Computed values

formula	symmetry	theory	remark	ΔHf [eV/atom]	lab value
SrCaSi	P4_2/mmc	rSCAN	doubtful: it includes the strain energy of another functional's geometry	-0.46	-
Au5Si	P-62m	vdW-DF3-opt2	doubtful: it includes the strain energy of another functional's geometry	0.08	-
MgTiN2	Pmmn	GGA-PBEsol	-	-1.18	-
TlGaF6	R-3	r²SCAN	-	-2.44	-
TiN	P-6m2	r²SCAN	-	-1.61	TiN (face-centred cubic, Fm-3m): formation enthalpy -80.5 kcal/mol
Au2GaAlSe4	I-42m	rMS-RPBEl	-	-0.29	-
InGa3Al3Sb7	R3m	AM05	doubtful: it includes the strain energy of another functional's geometry	-0.09	-
RbMgAgTe2	I-4m2	LDA	-	-0.77	-
Ta2C	Fd-3m	GGA-PBEsol	-	-0.51	Ta2C (cph metal sublattice): formation enthalpy -210 kJ/mol (298 K)
TiZnAl2	I4/mmm	r²SCAN	-	-0.27	TiZnAl2 (alloy, Pm-3m): formation enthalpy -140 kJ/mol (300 K, direct drop calorimetry)
TiVSi2	Pmc2_1	TPSS	-	-0.62	-
Cd2Zn4S5Se	R3m	r²SCAN	-	-0.89	-
ordered CdS0.2Se0.8	I-4	PET-OMat-S (machine-learned potential)	-	-0.63	-
Ca2LaNi	P4mm	PET-OMat-S (machine-learned potential)	-	-0.08	-
cubic Laves phase NdIr2	-	MS-B86bl	-	-0.62	formation enthalpy -202.8 kJ/mol (powder, direct synthesis calorimetry)
ZrCoGe2	P4/nmm	r²SCAN	-	-0.51	-